Computed values

Sc₄S [#166], at 0.5 GPa | DFT (r2SCAN) | volume: 22.7 Å³ per atom
Ti3Al [P63/mmc] | DFT (LDA) | volume: 15.6 Å³ per atom; vs experimental value: volume = 16.72 Å³/atom (300 K, diffraction)
Mg₂Ga₂S₅ [#164] | r2SCAN+D3(BJ) | volume: 19.8 Å³ per atom
ordered Pb₂ZnSe₁.₅Te₁.₅ [#8] | SOGGA | volume: 28.7 Å³ per atom
Co₃Ni [#221] | DFT (PBEsol) | volume: 10.4 Å³ per atom
RbCa₃ZnPAs₂ [#25] | PBEsol+D3(BJ)+U | volume: 27.5 Å³ per atom
K₂HOCl [#11], +1% uniaxial strain along [001] | DFT (r2SCAN) | volume: 21.0 Å³ per atom
ZrInSeS [#160] | DFT (PBEsol) | volume: 22.6 Å³ per atom
hexagonal MnCoGe | DFT (r2SCAN) | volume: 12.7 Å³ per atom
Sc3IrGaAl2Ge2 [Amm2] | PET-OMat-S (machine-learned potential) | volume: 17.7 Å³ per atom
FeZn₂Cu [#123] | TM | volume: 12.1 Å³ per atom
ordered Ba₀.₅Sr₁.₅MgAs₂ [#8] | DFT (r2SCAN) | volume: 29.9 Å³ per atom